Simulation summary

r2SCAN+rVV10 gives Br$_{2}$FTl (C2/m, monoclinic) a net spin moment of 0.00 μ_B/atom.

r²SCAN gives NaS$_{2}$Y (Fd$\bar{3}$m, cubic) a computed smallest direct gap of 2.53 eV.

GGA-PBEsol predicts that AgCaMg$_{2}$ (Cmcm, orthorhombic) has a formation energy of -0.23 eV atom⁻¹.

r²SCAN predicts that AlBeSi$_{2}$Th$_{2}$ (Imm2, orthorhombic) has a formation energy of -0.64 eV atom⁻¹.

GGA-PBEsol gives CaSb$_{4}$Ti$_{3}$ (Fmmm, orthorhombic) a net spin moment of 0.00 μ_B/atom.

r²SCAN gives LiFeSb (F-43m) a density of 5.26 g/cm³, an energy of cohesion of 2.98 eV atom⁻¹ and a N(E$_{F}$) of 0.567 per eV per atom.

r2SCAN, from the Fermi surface predicts that TiFe3 (Fm-3m) has a ⟨ω$_{p}$⟩ of 4.72 eV.

a learned potential, on a structure that the potential relaxed and DFT didn't gives Li4CuBeSi2 (P-6m2) a MLIP-relaxed volume (no DFT relaxation) of 14.27 Å³/atom, a MLIP formation energy (MLIP-relaxed structure, no DFT relaxation) of -0.204 eV atom⁻¹ and a MLP-predicted formation energy with respect to competing phases for a structure relaxed by the MLP only, without DFT of 31 meV atom⁻¹.

HSE gives O$_{5}$V$_{2}$ (C2, monoclinic) a computed electronic band gap of 2.96 eV. When O5V2 (orthorhombic layered (Pmmn)) is measured, the optical gap is 2.3 eV (single crystal, 300 K, transmission EELS).

r²SCAN gives AlNdSi (I4$_{1}$md, tetragonal) a formation energy of -0.74 eV atom⁻¹.

r²SCAN predicts that MgTl$_{2}$ (I4/mmm, tetragonal) has a density of 9.10 g/cm³, an energy of cohesion of 1.94 eV atom⁻¹ and a N(E$_{F}$) of 0.40 per eV per atom.

phonons alone in PBEsol, at 300 K predicts that ScNiPH (P-6m2) has a 300 K mean free path of conduction electrons of 7.5 nm.

r²SCAN gives NaPtSb (F$\bar{4}$3m, cubic) a flat-surface solar absorptance of 29 %, a localized surface plasmon resonance quality factor −ε$_{1}$/ε$_{2}$ at 633 nm of 2.36, a reflectance R at λ = 633 nm of 79 %, a visible light transmission (VLT) at 10 nm film thickness of 64 %, a reflectance contrast between polarisations at 633 nm of 0 points and a ⟨ε$_{2}$^inter⟩ (λ = 800–2500 nm) of 20.7.

r2SCAN+rVV10 gives AuInSnTe$_{4}$ (I$\bar{4}$, tetragonal) a m$_{h}$* along the heaviest direction of 0.49 m_e, a DOS effective mass m$_{d}$* for holes of 0.86 m_e, a splitting between the top two valence bands at the VBM of 0.00 eV and a smallest energy separation to the next band among states near the valence band maximum of 0.00 eV.

phonons alone in PBEsol, at 300 K predicts that As$_{2}$Ru$_{3}$Sc$_{3}$Si (P$\bar{6}$2m, hexagonal) has a 300 K mean free path of conduction electrons of 8.1 nm.

linear response in PBEsol predicts that Al$_{2}$Pd$_{2}$Sr (I4/mmm, tetragonal) has an electron-phonon coupling constant λ of 0.49.